Calculated properties

crystal  space group  case  theory  remark  result  experimental value
Mo2RhPt  P4/mmm, No. 123  -  DFT-r2SCAN  -  D(E) averaged from about 0.2 eV below to about 0.2 eV above E_F 0.655 states/eV per atom; mean carrier speed at the Fermi energy 4.986 10⁵ m/s  -
SrPdCl4  I4/mcm, No. 140  -  DFT-PBEsol  -  E_f -1.52 eV per atom  -
Ba3Ca  P4/mmm, No. 123  -  DFT-PBEsol  doubtful: the average over energy may be far from the value at the Fermi level itself, and can even change the other way  D(E) averaged from about 0.2 eV below to about 0.2 eV above E_F 1.461 states/eV per atom  -
YScInN3  Imm2, No. 44  -  DFT-r2SCAN  -  E_f -1.35 eV per atom  -
TaAs (tantalum arsenide)  I4_1md, No. 109  uniaxial strain ε = +1% along [001]  DFT-PBEsol  -  min. optical phonon freq. at Γ (imag. as negative) 124.5 cm-1  -
Sc4SnN2S  P-6m2, No. 187  -  DFT-PBEsol  -  resistivity ρ at 300 K 19.2 micro-ohm cm  -
AgC2N3 (silver dicyanamide)  Cmcm, No. 63  -  r²SCAN+D3(BJ)  without LO-TO splitting  highest optical phonon frequency at Γ 2397 cm-1  -
ScZrRuRh  F-43m, No. 216  -  DFT-PBEsol  -  D(E) averaged from about 0.2 eV below to about 0.2 eV above E_F 0.359 states/eV per atom; Voigt–Reuss–Hill shear modulus 70.31 GPa; VRH Young's modulus 186.1 GPa; elastic stiffness constant C11 281.6 GPa; elastic stiffness constant C12 122.5 GPa; elastic stiffness constant C44 64.72 GPa  -
Rb2LiMoF6  Fm-3m, No. 225  -  DFT-PBEsol  without LO-TO splitting  highest optical phonon frequency at Γ 519 cm-1  -
SnGeMo2O8  Imm2, No. 44  -  SCAN  not the ground state; doubtful: it includes the strain energy of another functional's geometry  E_f -1.95 eV per atom  -
WPt5Al4  P4/mmm, No. 123  -  LAK  -  calculated energy gap 0.00 eV  -
TaMo5  C2/m, No. 12  -  DFT-HSE06  -  calculated energy gap 0.00 eV  -
HfWGaC  P-3m1, No. 164  -  PET-OMAD-S (machine-learned potential)  -  elastic stiffness constant C44 127.4 GPa; Hill-averaged Poisson ratio 0.248; aggregate compressional wave velocity V_P 4.877 km s⁻¹; transverse wave speed c_T in a polycrystalline solid 2.823 km s⁻¹; θ_D^el 383.1 K  -
ZrNi3Si2  P6/mmm  -  LDA (VWN)  -  D(E) averaged from about 0.2 eV below to about 0.2 eV above E_F 1.137 states/eV per atom; highest spin magnetic moment among all atomic sites 0.000 μB  -
ScTi2N2  Immm, No. 71  -  DFT-PBEsol  -  V/N 12.1 Å³/atom  -
Na2SnCl4F2  C2/m, No. 12  -  r²SCAN+D3(BJ)-ATM  doubtful  hole effective mass (harmonic mean over directions) 2.061 m_0  -
Li2Be2PAs  P4mm, No. 99  -  PET-OMAD-S (machine-learned potential)  -  elastic stiffness constant C44 38.80 GPa; Hill-averaged Poisson ratio 0.224; aggregate compressional wave velocity V_P 6.382 km s⁻¹; transverse wave speed c_T in a polycrystalline solid 3.804 km s⁻¹; θ_D^el 527.6 K  -
BaRuRhP2  I-4m2, No. 119  -  DFT-HSE06  -  D(E) averaged from about 0.2 eV below to about 0.2 eV above E_F 0.263 states/eV per atom; Voigt–Reuss–Hill shear modulus 57.65 GPa; VRH Young's modulus 145.4 GPa; elastic stiffness constant C11 235.0 GPa; elastic stiffness constant C12 85.99 GPa; elastic stiffness constant C13 49.84 GPa  -
Y3ZrO  Pm-3m, No. 221  -  PET-OMAD-S (machine-learned potential)  without LO-TO splitting  highest optical phonon frequency at Γ 357 cm-1  -
Cs2ThCl4IBr  Cm, No. 8  -  DFT-r2SCAN  doubtful  hole effective mass (harmonic mean over directions) 5.058 m_0  -
RbNaCdF6  P312, No. 149  -  r²SCAN+SOC  doubtful: a missing or small moment may come from starting with too little spin, or none  E_f -2.03 eV per atom  -
MgSrPdAg  R3m, No. 160  -  DFT-PBEsol  -  min. optical phonon freq. at Γ (imag. as negative) 84.87 cm-1; ρ_ab (phonon-limited, 300 K) 6.480 micro-ohm cm; phonon resistivity ρ_ph parallel to c at T = 300 K 13.65 micro-ohm cm; λ_ep 0.183; conduction-electron mean free path at 300 K 20.27 nm  -
AlInGa2N2As2  Pm, No. 6  -  DFT-PBEsol  -  V/N 17.2 Å³/atom  -
Hf3PtAl3Si2  P-62m  -  DFT-HSE06  -  calculated energy gap 0.00 eV  -
AsNS2F6  C2/m, No. 12  -  HSE06+D3(BJ)  -  V/N 16.0 Å³/atom  -
Ti3IrGa5  P-62m, No. 189  -  DFT-r2SCAN  -  mass density 8.056 g/cm3; average nearest-neighbor distance 2.528 Å; unit cell dimension a 6.484 Å; lattice parameter c 3.875 Å; average Ti-site bond length (15 nearest neighbors) 3.015 Å  -
LaYCu2S4  P-3m1, No. 164  ε_biax = +0.75% in the (11-20) plane  DFT-r2SCAN  -  strain energy 1.099 meV per atom; mean in-plane stress σ_∥ (positive = tensile) 0.852 GPa  -
full-Heusler HfPd2Sn  -  -  DFT (LDA)  -  E_f -0.75 eV per atom  -
ScPd2Mg2  P-3m1, No. 164  -  DFT (LDA)  -  V/N 18.5 Å³/atom  -
CaMg2Sb2  P-3m1, No. 164  -  PET-OMAD-S (machine-learned potential)  -  elastic stiffness constant C44 28.77 GPa; Hill-averaged Poisson ratio 0.227; aggregate compressional wave velocity V_P 4.345 km s⁻¹; transverse wave speed c_T in a polycrystalline solid 2.582 km s⁻¹; θ_D^el 281.3 K  longitudinal speed of sound = 4.33 km/s (polycrystal), transverse speed of sound = 2.716 km/s (polycrystal)
Cu6MgAl  P-6m2, No. 187  -  DFT-r2SCAN  -  mass density 7.218 g/cm3; average nearest-neighbor distance 2.560 Å; unit cell dimension a 5.200 Å; lattice parameter c 4.249 Å; average Mg-site bond length (12 nearest neighbors) 2.616 Å  -
RbTl2NbSe4  I-42m, No. 121  under 2 GPa  DFT-PBEsol  without LO-TO splitting  highest optical phonon frequency at Γ 316 cm-1  -